DFT results

Ni (nickel), substitutional antimony, 1/27 substitution by HISS (remark: doubtful: the cell isn't fully relaxed) -> density of states within about 0.4 eV of the Fermi energy 0.319 states/eV per atom, spin polarization near the Fermi level -21.51 %, net magnetic moment of the simulation cell (spin only) 23.88 μ_B, maximum local spin moment 1.197 μ_B
rutile MgF2 (P42/mnm) by HSE06 -> E_form -3.69 eV atom⁻¹; vs experimental value: formation enthalpy -1124.2 kJ/mol, or -3.8839 eV/atom (298 K)
MgScGa (10-10) surface (No. 194), slab thickness = 12.3 Å by r²SCAN+SOC (remark: doubtful) -> density of states within about 0.2 eV of the Fermi energy 0.784 states/eV per atom
AuCu (I41/amd), (001) surface, 12.0 Å film by vdW-DF3-opt2 (remark: doubtful: it includes the strain energy of another functional's geometry) -> surface energy γ 1.39 J m-2
K2NiF4-type calcium orthosilicate by SG4 -> average volume per atom 10.6 A^3/atom; vs experimental value: Ca2SiO4 (P21/c): volume 12.37 Å³/atom (diffraction)
Fr2KYBr6 (No. 225), neutral yttrium-on-potassium antisite, supercell size: 40 atoms by SOGGA (remark: doubtful: the moment doesn't fit the electron count, so bands are partly filled on this k-mesh) -> net magnetic moment of the simulation cell (spin only) 1.755 μ_B, maximum local spin moment 0.574 μ_B
ZrNi4Ga (No. 216), neutral vacancy on the nickel sublattice, 24-atom cell, chemical potentials of the pure elements by HSE06 (remark: doubtful: it includes the strain energy of another functional's geometry) -> formation energy 0.95 eV
BaLa5Sb6 (No. 12) by r²SCAN -> density of states within about 0.4 eV of the Fermi energy 0.519 states/eV per atom
LaGe (lanthanum monogermanide) (No. 63), (100) facet, slab thickness = 9.1 Å by HSE06 (remark: doubtful: it includes the strain energy of another functional's geometry) -> surface energy γ 1.30 J m-2
NaBTiO4 (No. 82), substitutional cadmium impurity at the sodium site, 1/5 substitution by r²SCAN -> net magnetic moment of the simulation cell (spin only) 1 μ_B, maximum local spin moment 0.295 μ_B
IrCo3Te8 (No. 12) by r²SCAN+rVV10 -> average volume per atom 23.0 A^3/atom
ErCo2Ge2 (100) surface (No. 139), slab thickness = 7.8 Å by GGA-PBEsol -> work function 4.16 eV
Hf4NO (110) surface (No. 14), slab thickness = 9.3 Å by LDA (remark: doubtful: it includes the strain energy of another functional's geometry) -> surface energy γ 2.56 J m-2
gamma-pentaniobium trisilicide, substitutional sodium impurity at the niobium site (8-fold site), 1/20 substitution by GGA-PBEsol -> density of states within about 0.4 eV of the Fermi energy 0.699 states/eV per atom
Cr2Co (No. 139) by LDA (remark: doubtful: it includes the strain energy of another functional's geometry) -> E_form 0.06 eV atom⁻¹
Cu3Au-type Pt3In, substitutional copper impurity at the indium site, 1/8 substitution by r²SCAN -> substitutional energy 1.62 eV
MgIn2Bi (No. 123), substitutional germanium impurity at the indium site, 1/16 substitution by HSE06 (remark: doubtful) -> density of states within about 0.4 eV of the Fermi energy 0.382 states/eV per atom
FeAsO4 (iron(III) arsenate) (No. 2) by r²SCAN -> maximum local spin moment 3.944 μ_B; vs experimental value: FeAsO4 (P21/c): ordered moment 4.01 μB (for Fe, 4.2 K, time-of-flight neutron powder diffraction)
Ti2Te2P (No. 166), freestanding sheet, 1-layer slab by PET-OMAD-S (machine-learned potential) (remark: doubtful: it includes the strain energy of another functional's geometry) -> E_form -0.95 eV atom⁻¹
ZrTa2Si2 (P4/mbm), Ti substituting for Zr, 1 in 6 by SCAN+rVV10 (remark: doubtful: it includes the strain energy of another functional's geometry) -> substitutional energy -0.06 eV
In3Ga3AlSb7 (No. 1), neutral aluminum self-interstitial, supercell size: 28 atoms by HSE06 -> calculated max. energy gap near E_F 0.335 eV, calculated E_gap (HOMO-LUMO) 0.000 eV
Mg2Hf2Pt3 (No. 166) by r²SCAN -> average volume per atom 18.9 A^3/atom
orthorhombic perovskite lead zirconium oxide (No. 55) by r²SCAN -> E_form -2.72 eV atom⁻¹
CdSnS2 (No. 186) by GGA-PBEsol -> calculated band gap 0.73 eV
WSnS4 (No. 164), neutral sulfur-on-tungsten antisite, supercell size: 48 atoms by CAM-B3LYP (remark: doubtful) -> net magnetic moment of the simulation cell (spin only) 0.500 μ_B, maximum local spin moment 0.094 μ_B
1T-palladium diselenide (No. 164), substitutional nickel impurity at the palladium site, 1/9 substitution by rVV10 -> substitutional energy 0.08 eV
LiUFe4P4 (No. 65) by TM (remark: doubtful: it includes the strain energy of another functional's geometry) -> mixing energy relative to UFe2P2 and LiFe2P2 in the I4/mmm structure -0.294 meV atom⁻¹
YTaN2 (R-3m), (10-10) surface, 3.7 Å film by r²SCAN (remark: doubtful) -> density of states within about 0.2 eV of the Fermi energy 0.355 states/eV per atom
Ti2Co3Si (No. 194), substitutional hafnium impurity at the titanium site, 1/12 substitution by r²SCAN -> a-axis length 4.801 Å, unit-cell parameter c 7.313 Å, ⟨d⟩ from the doped site to its 16 NNs 2.812 Å, ΔV_atom/V_atom 0.949 %
rock-salt ScN (Fm-3m), Y substituting for Sc, 1 in 27 by r²SCAN -> substitutional energy 1.02 eV
MoPt3Cu2 (101) surface (No. 123), slab thickness = 10.7 Å by SevenNet-0 (machine-learned potential) -> surface energy γ 1.83 J m-2
Fe2Pt5Ni3 (No. 123), substitutional iridium impurity at the platinum site (site 2 of 3), 10% Ir doping by r²SCAN -> density of states within about 0.4 eV of the Fermi energy 0.893 states/eV per atom, spin polarization near the Fermi level -54.86 %, net magnetic moment of the simulation cell (spin only) 22.47 μ_B, maximum local spin moment 3.301 μ_B